Calculations on Na₂InPS₄ [I-42m] with r²SCAN+SOC yield a calculated band-gap energy of 2.59 eV.

Calculations on Ba₂LaTaO₆ [R-3] ((10-10) biaxial strain, ε = +2.4%) with HSE06 yield a calculated band-gap energy of 4.97 eV.

Calculations on SrCa₂Si [P4/mmm] (lattice parameters set to SrCa₂Ga values) with PBEsol yield a calculated band-gap energy of 0.00 eV.

Calculations on MgCd₂S₂Se [Imm2] with HSE06 yield a calculated band-gap energy of 2.42 eV.

With HSE12, we obtain for Sr2LuWO6 [C2/m] (+6.75% shear strain between [100] and [010]) a calculated band-gap energy of 0.00 eV.

With PBEsol, we obtain for KLiSe [P4/nmm] (P = 1.5 GPa) a calculated band-gap energy of 2.79 eV.

Calculations on PdAu₃ [Pmm2] with LDA+SOC yield a calculated band-gap energy of 0.00 eV.

With M05, we obtain for Hg₅SSe₂Te₂ [R3m] a calculated band-gap energy of 0.80 eV.

Calculations on TaPd₄ [I4/m] with PBEsol yield a calculated band-gap energy of 0.00 eV.

With mBEEF, we obtain for LiTiZnGa [Pmmm] (lattice parameters set to MgTiZnGa values) a calculated band-gap energy of 0.00 eV.

Calculations on LiAuH₂ [R-3m] (uniaxial strain ε = +1.5% along [0001]) with B1WC yield a calculated band-gap energy of 1.05 eV.

Calculations on YTeBr [Pmmn] (-1% biaxial strain in the (001) plane) with HSE06+D3 yield a calculated band-gap energy of 1.98 eV.

With mTASK, we obtain for In₂S₃ [Imm2] a calculated band-gap energy of 2.49 eV. As measured, In2S3 (β, I41/amd) has a band gap of 2.0 eV.

With LDA, we obtain for Ag₈SF₆ [R-3] ((10-10) biaxial strain, ε = +1%) a calculated band-gap energy of 0.00 eV.

Calculations on K2CaCdBi2 [P-4m2] (on the lattice of K2CaCdSb2) with HSE06 yield a calculated band-gap energy of 0.77 eV.

With HSEsol, we obtain for InTe [P-3m1] a calculated band-gap energy of 0.67 eV. Measurements on InTe (tetragonal TlSe-type, I4/mcm) find a band gap of 0.4 eV (77 K, scanning tunnelling spectroscopy).